First-principles data

Hf3TiC2Si2 (P3m1) by LDA (remark: doubtful: it includes the strain energy of another functional's geometry) -> ΔE_f -0.84 eV atom⁻¹
ordered Ba0.75Sr0.25O (#65) by MS0 -> ΔE_f -2.75 eV atom⁻¹
ordered Rb0.5Li0.5CuBr2 (#23) by LDA (remark: doubtful: it includes the strain energy of another functional's geometry) -> ΔE_f -1.10 eV atom⁻¹
NbNi3 (P63/mmc) by MACE-MPA-0 (machine-learned potential) -> ΔE_f -0.28 eV atom⁻¹; vs measured: NbNi3 (δ): formation enthalpy -130 kJ/mol
Pt2CuB (Imma) by HSE06 -> ΔE_f -0.13 eV atom⁻¹
Cu2GeS3 (copper germanium sulphide) (#44) by LDA (remark: doubtful: it includes the strain energy of another functional's geometry) -> ΔE_f -0.43 eV atom⁻¹; vs measured: Cu2GeS3 (Cc): formation enthalpy -213.7 kJ/mol, or -0.3691 eV/atom (298 K, EMF with Cu4RbCl3I2 solid electrolyte)
Cu2TlGaSe4 (I-42m) by WC (remark: doubtful: it includes the strain energy of another functional's geometry) -> ΔE_f -0.32 eV atom⁻¹
NiAg3In2 (P2/m) by PBEsol -> ΔE_f -0.01 eV atom⁻¹